Calculated properties

Task: estimate the PBE result for rhombohedral ordered Mg0.5Cd0.5SnO3 [R3, rhombohedral] (under 6 GPa pressure).
Answer: length of lattice vector a 5.401 Å, c-axis lattice parameter 14.31 Å, density 6.476 g/cm³, average nearest-neighbor distance ⟨d_NN⟩ 2.070 Å, minimum distance from O to its nearest neighbors 2.047 Å and largest O–ligand distance in the first coordination shell 2.200 Å

Q: What does PBE give for monoclinic C5Mo4Ti4 [Cm, monoclinic] (+1% biaxial strain parallel to (010))?
A: The length of lattice vector a is 10.51 Å, the lattice parameter b is 6.054 Å, the c-axis lattice parameter is 6.111 Å, the density is 6.614 g/cm³, the average nearest-neighbor distance ⟨d_NN⟩ is 2.099 Å and the minimum distance from C to its nearest neighbors is 2.077 Å.

Task: estimate the PBEsol result for CsCl-type InPd (under 5 GPa pressure).
Answer: length of lattice vector a 3.213 Å, density 11.07 g/cm³, average nearest-neighbor distance ⟨d_NN⟩ 2.783 Å, minimum distance from In to its nearest neighbors 2.783 Å, largest In–ligand distance in the first coordination shell 2.783 Å and volumetric strain -3.265 %
In experiments on InPd (CsCl type, Pm-3m) at ambient pressure, a = 3.246 Å.

Q: What does PBEsol give for HgAlO2 [R-3m]?
A: The length of lattice vector a is 2.883 Å, the c-axis lattice parameter is 19.30 Å, the density is 9.311 g/cm³ and the average nearest-neighbor distance ⟨d_NN⟩ is 2.142 Å.

Task: estimate the r2SCAN result for monoclinic Ge3SeTe2 [C2/m, monoclinic] (under 2 GPa pressure).
Answer: length of lattice vector a 7.095 Å, lattice parameter b 12.29 Å, c-axis lattice parameter 7.083 Å, density 6.299 g/cm³, average nearest-neighbor distance ⟨d_NN⟩ 2.852 Å and minimum distance from Se to its nearest neighbors 2.820 Å

Task: estimate the PBE+D3(BJ) result for orthorhombic AlB7N8 [Pmm2, orthorhombic].
Answer: length of lattice vector a 2.576 Å, lattice parameter b 13.31 Å, c-axis lattice parameter 4.530 Å, density 2.296 g/cm³ and average nearest-neighbor distance ⟨d_NN⟩ 1.477 Å

Task: estimate the PBE+U result for tetragonal F8LaLiNi2 [I422, tetragonal].
Answer: length of lattice vector a 5.398 Å and c-axis lattice parameter 10.68 Å

Task: estimate the PBEsol result for rhombohedral tetraaluminium tricarbide (+1.5% biaxial strain parallel to (11-20)).
Answer: length of lattice vector a 3.370 Å, c-axis lattice parameter 25.36 Å, density 2.908 g/cm³, average nearest-neighbor distance ⟨d_NN⟩ 1.980 Å, minimum distance from C to its nearest neighbors 1.942 Å and largest C–ligand distance in the first coordination shell 2.214 Å
As measured, unstrained Al4C3 (9R, R-3m) has a = 3.33, c = 24.89 Å (X-ray diffraction). As measured, unstrained Al4C3 (D71, R-3m) has a density of 2.95 g/cm³.

Task: estimate the PBE result for Fe5Ag5C2 [F-43m].
Answer: length of lattice vector a 10.84 Å

Q: What does PBEsol give for hexagonal ordered Ta0.5Nb0.5Co3 [P-6m2, hexagonal] (+1.2% biaxial strain parallel to (0001))?
A: The length of lattice vector a is 5.170 Å, the c-axis lattice parameter is 4.075 Å, the density is 11.04 g/cm³, the average nearest-neighbor distance ⟨d_NN⟩ is 2.477 Å, the minimum distance from Nb to its nearest neighbors is 2.573 Å and the largest Nb–ligand distance in the first coordination shell is 2.586 Å.

Q: What does PBE give for NbAlB4 [Pmmm] (-1.2% biaxial strain in the (100) plane)?
A: The length of lattice vector a is 3.057 Å, the lattice parameter b is 3.271 Å, the c-axis lattice parameter is 5.220 Å, the density is 5.190 g/cm³, the average nearest-neighbor distance ⟨d_NN⟩ is 1.947 Å and the minimum distance from B to its nearest neighbors is 1.695 Å.

Q: What does PBE give for CeRhIn5 [P4/mmm] (-3.6% biaxial strain in the (001) plane)?
A: The length of lattice vector a is 4.543 Å, the c-axis lattice parameter is 7.801 Å, the density is 8.427 g/cm³, the average nearest-neighbor distance ⟨d_NN⟩ is 2.876 Å, the minimum distance from In to its nearest neighbors is 2.742 Å and the largest In–ligand distance in the first coordination shell is 3.279 Å.
In experiments on unstrained CeRhIn5 (tetragonal HoCoGa5-type, P4/mmm), a = 4.638, c = 7.521 Å (single crystal, 1.9 K, single-crystal neutron diffraction).

Q: What does PBE give for Cu2ZnSnS4 [I-4] (+0.8% uniaxial strain along [001])?
A: The length of lattice vector a is 5.453 Å, the c-axis lattice parameter is 11.02 Å, the density is 4.451 g/cm³, the average nearest-neighbor distance ⟨d_NN⟩ is 2.346 Å, the minimum distance from Zn to its nearest neighbors is 2.370 Å and the largest Zn–ligand distance in the first coordination shell is 2.370 Å.
In the lab, unstrained Cu2ZnSnS4 (I-4) shows a = 5.455, c = 10.85 Å. In the lab, unstrained Cu2ZnSnS4 (kesterite, I-4) shows a density of 4.564 g/cm³ (300 K, X-ray).

Q: What does PBE give for trigonal ordered Sc0.5Al0.5N [P3m1, trigonal] (ε_[11-20] = +2.4%, uniaxial)?
A: The length of lattice vector a is 3.348 Å, the c-axis lattice parameter is 5.144 Å, the density is 3.278 g/cm³, the average nearest-neighbor distance ⟨d_NN⟩ is 1.951 Å, the minimum distance from Sc to its nearest neighbors is 2.035 Å and the largest Sc–ligand distance in the first coordination shell is 2.168 Å.

Task: estimate the LDA result for LuZn3PAs2 [P-6m2] (-0.5% uniaxial strain along [0001]).
Answer: length of lattice vector a 4.327 Å, c-axis lattice parameter 10.16 Å, density 5.563 g/cm³, average nearest-neighbor distance ⟨d_NN⟩ 2.348 Å, minimum distance from Lu to its nearest neighbors 2.498 Å and largest Lu–ligand distance in the first coordination shell 2.498 Å

Task: estimate the PBEsol result for orthorhombic Cs2HgS2 [Pbam, orthorhombic].
Answer: length of lattice vector a 7.917 Å, lattice parameter b 10.10 Å, c-axis lattice parameter 4.524 Å, density 4.872 g/cm³, average nearest-neighbor distance ⟨d_NN⟩ 2.809 Å and minimum distance from Cs to its nearest neighbors 3.556 Å